First-principles data

compound & space group & system & functional & remark & result & lab value \\
\hline
BeMgSe$_{2}$ & C2 & - & HSE06 hybrid DFT & - & calculated band gap 3.7 eV & - \\
HfZr$_{2}$Se$_{3}$Te$_{3}$ & Cm & - & rVV10 & - & density of states within about 0.2 eV of the Fermi level 0.222 states/eV per atom; shear modulus (Hill average) 18.82 GPa; Young's modulus (Hill average) 46.51 GPa; Poisson's ratio (Hill average) 0.235 & - \\
KNaYScTe$_{4}$ & P2/m & - & rev-vdW-DF2 & - & volume 32 Å³/atom & - \\
CdGa$_{4}$P$_{4}$Se & R3m & - & r2SCAN+D3(BJ)-ATM & - & volume 21 Å³/atom & - \\
4H-SnS$_{2}$ & P6$_{3}$mc & under +3.38% shear between [1$\bar{1}$00] and [0001] & rev-vdW-DF2 & - & calculated band gap 1.0 eV & unstrained SnS2 (4-layer polytype, P63mc): band gap = 2.22 eV (optical absorption) \\
TaGe & P-6m2 & - & DFT-LDA & - & resistivity times mean free path, ρλ (in the basal plane) 10.93 10⁻¹⁶ Ω m²; resistivity times mean free path, ρλ (along c) 11.91 10⁻¹⁶ Ω m² & - \\
CaZnSi & C2/m & - & N12 & - & volume 18 Å³/atom & - \\
Sc3HfZr2P6 & C2/m & - & MACE-MPA-0 (machine-learned potential) & - & volume 18 Å³/atom & - \\
RbNaO & F-43m & - & DFT (PBEsol) & without LO-TO splitting & top optical phonon 225 cm-1 & - \\
CGe$_{2}$Si$_{5}$ & I$\bar{4}$2m & under +2.25% shear between [110] and [001] & GFN1-xTB (tight binding) & without LO-TO splitting & top optical phonon 525 cm-1 & - \\
ordered Mg$_{0.25}$Zn$_{0.75}$Se$_{0.5}$Te$_{0.5}$ & Cm & - & GLLB-SC & - & calculated band gap 1.8 eV & - \\
Ba$_{3}$La & P4/mmm & - & DFT (PBEsol) & - & energy of formation 0.1 eV/atom & - \\